Computed values

Calculations on V12AlSn3 [Pmmm] with r²SCAN yield a volume of 14.7 Å³ per atom.
Calculations on tetragonal BKLi2N2 [I4/mmm] (+0.5% biaxial strain in the (110) plane) with HSE06@PBE yield a calculated band gap of 4.79 eV.
Calculations on siderite (FeCO3) [R-3c] with PBEsol yield a volume of 9.3 Å³ per atom. Experiment gives it a volume of 9.75 Å³/atom (diffraction).
With rigid-ion Morse (force field), we obtain for rhombohedral Mg2O6SiTi [R-3] (R-3 order with 100% unlike pairs) a bulk modulus of 181 GPa.